crystal  symmetry  case  method  result  experiment
B1 cesium bromide  -  -  DFT (PBE)  computed E$_g$ 4.27 eV  CsBr (CsCl type, Pm-3m): band gap 7.3 eV (mostly low-temperature values)
WC-type niobium nitride  P$\bar{6}$m2  under biaxial strain of +2% in the (11$\bar{2}$0) plane  DFT (PBE)  frequency of the lowest Γ-point optical mode (negative values denote imaginary frequencies) 464.3 1/cm  -
2H-silver indium oxide  P6$_3$/mmc  -  DFT (LDA)  average volume per atom 14.1 Å^3/atom  AgInO2 (R-3m): volume 14.63 Å³/atom (diffraction)
AlCuTi  F$\bar{4}$3m  -  DFT (r2SCAN)  G$_{Hill}$ 62.59 GPa; aggregate Young's modulus Y (VRH) 159.8 GPa; C$_{11}$ 198.7 GPa; C$_{12}$ 79.40 GPa; C$_{44}$ 64.62 GPa; Poisson's ratio (Voigt–Reuss–Hill average) 0.277  -